Simulation summary

crystal & symmetry & case & functional & remark & result & measured \\
\hline
monoclinic KH$_2$PO$_3$S & Cm & (001)-plane biaxial strain: +3% & vdW-DF & - & energy relative to the unstrained structure 4.657 meV/atom; direction-averaged in-plane stress σ$_{ip}$ (positive for tension) 1.573 GPa & - \\
tetragonal Y$_2$Hg$_2$In & P4/mbm & (100)-plane biaxial strain: -3% & DFT-r2SCAN & - & density of electronic states g(E) within roughly 0.2 eV on either side of the Fermi level 0.612 states/eV per atom; energy relative to the unstrained structure 14.33 meV/atom; direction-averaged in-plane stress σ$_{ip}$ (positive for tension) -3.028 GPa & - \\
monoclinic Ag$_8$Al$_3$Ga$_3$ & Pm & Pm site ordering, fraction of unlike pairs = 42% & DFT-HSE06 & - & density of electronic states g(E) within roughly 0.4 eV on either side of the Fermi level 0.242 states/eV per atom & - \\
monoclinic YInCl$_6$ & C2 & - & HSE06+D3(BJ) & - & median photon energy hν for optical transitions 10.12 eV & - \\
tetragonal RhPdAs & P4/nmm & - & DFT-HSE06 & - & C$_{33}$ 319.6 GPa; C$_{44}$ 29.04 GPa; polycrystalline Poisson's ratio ν (Hill average) 0.370; longitudinal wave speed c$_L$ in a polycrystal 4.809 km/s; polycrystalline transverse sound velocity 2.185 km/s; θ$_D$ from elastic constants 295.2 K & - \\
tetragonal Mg$_5$Lu & P4/mmm & - & DFT-r2SCAN & - & spectral reflectance at 589 nm 76.78 %; real refractive index (589 nm) 1.974; extinction coefficient k at 589 nm 5.016; real refractive index (193 nm) 0.342; extinction coefficient k at 193 nm 1.454 & - \\
rhombohedral Sb$_8$S$_9$ & R$\bar{3}$m & - & rev-vdW-DF2 & - & cell volume per atom 25.1 Å3/atom & - \\
β-Si3N4 & P63/m & - & DFT-PBEsol & - & cell volume per atom 10.5 Å3/atom & volume = 10.40 Å³/atom (295 K, diffraction) \\
orthorhombic PbSiGe$_2$ & Pmm2 & in the unit cell of SnSiGe$_2$ & DFT-r2SCAN & - & bulk modulus 71 GPa & - \\
tetragonal PbB$_2$S$_4$ & I422 & - & RS-DDH & - & calculated smallest direct gap 3.491 eV & - \\
Mg2HgSe2Te & Cm & - & LDA+U & doubtful & m$_h$* (harmonic average over directions) 0.277 m₀ & - \\
Ru2FeAl & Fm-3m & spins parallel & DFT-HSE06 & - & calculated bandgap energy 0.00 eV & - \\
cubic AgCr$_4$MnSe$_8$ & F$\bar{4}$3m & (001) in-plane biaxial strain of -2.4%, no out-of-plane cell relaxation & DFT-HSE06 & - & net spin moment 1.14 μ_B/atom & - \\
tetragonal Zn$_5$Al$_2$ & I4/mmm & external pressure of 2.5 GPa & DFT-r2SCAN & - & density of electronic states g(E) within roughly 0.2 eV on either side of the Fermi level 0.244 states/eV per atom & - \\
CrAu6In & P4/mmm & no spin & DFT-PBEsol & - & density of electronic states g(E) within roughly 0.4 eV on either side of the Fermi level 1.119 states/eV per atom; total energy with respect to the ferromagnetically initialized calculation 1491 meV per Cr atom & - \\
rhombohedral InNi$_4$Ga$_3$ & R$\bar{3}$m & +1.5% uniaxial strain parallel to [11$\bar{2}$0] & PET-OMat-S (machine-learned potential) & - & cell volume per atom 13.3 Å3/atom & - \\
AgSbF6 & Fm-3m & - & SCAN+rVV10 & doubtful & m$_h$* (harmonic average over directions) 2.575 m₀ & - \\
Sr3Al2Ge2 & Immm & -1.5% biaxial strain in the (100) plane & DFT (LDA) & - & density of electronic states g(E) within roughly 0.2 eV on either side of the Fermi level 0.294 states/eV per atom & - \\
orthorhombic BaSeBr & Immm & in the unit cell of BaSBr & r²SCANh & - & calculated bandgap energy 2.60 eV & - \\
C6HBr2N3O6 & C2 & - & PBE0 & - & calculated bandgap energy 4.46 eV & - \\
orthorhombic Mn$_2$FePd$_6$ & Fmmm & under +3% shear between [100] and [010] & WC & not the ground state & net spin moment 1.37 μ_B/atom & - \\
Fe4CoNi15 & P4/mmm & - & MEAM (force field) & - & lowest ω$_{opt}$(Γ) (< 0 if imaginary) 64.80 cm-1 & - \\
rhombohedral Mg$_2$Hg$_2$SSe$_3$ & R3m & - & r²SCAN+rVV10 & - & m$_h$* (harmonic average over directions) 0.183 m₀ & - \\
CdZr3O & Cmcm & - & DFT-PBEsol & - & θ$_D$ from elastic constants 372.1 K & - \\